{"formula": "sodium tetrafluoroaluminate", "sg": "Cmcm", "xc": "HSE", "average volume per atom [Å³/atom]": 12.0, "experiment": "volume = 11.86 Å³/atom (293 K, diffraction)"}
{"formula": "perovskite MnVO3", "xc": "r²SCAN", "average volume per atom [Å³/atom]": 10.7}
{"formula": "Li4NF", "sg": "I41/a", "xc": "HSE", "formation enthalpy [eV per atom]": -1.25}
{"formula": "Fe6O(PO4)4(OH)2·H2O", "sg": "C2", "xc": "r2SCAN+U", "formation enthalpy [eV per atom]": -1.96}
{"formula": "K2InH2(BH4)", "sg": "P2_1/c", "xc": "r²SCAN", "formation enthalpy [eV per atom]": -0.34}
{"formula": "CoNiSi", "sg": "Pnma", "xc": "r²SCAN", "formation enthalpy [eV per atom]": -0.42}
{"formula": "Mn2V4O13", "sg": "P-1", "xc": "r2SCAN+U", "mass per unit volume [g cm⁻³]": 2.44, "decomposition energy (negative if stable) [meV atom⁻¹]": 25}
{"formula": "scandium oxide", "sg": "Pbcn", "xc": "GGA-PBE", "formation enthalpy [eV per atom]": -3.47, "experiment": "Sc2O3 (Ia-3): formation enthalpy = -1918.8 kJ/mol (298 K)"}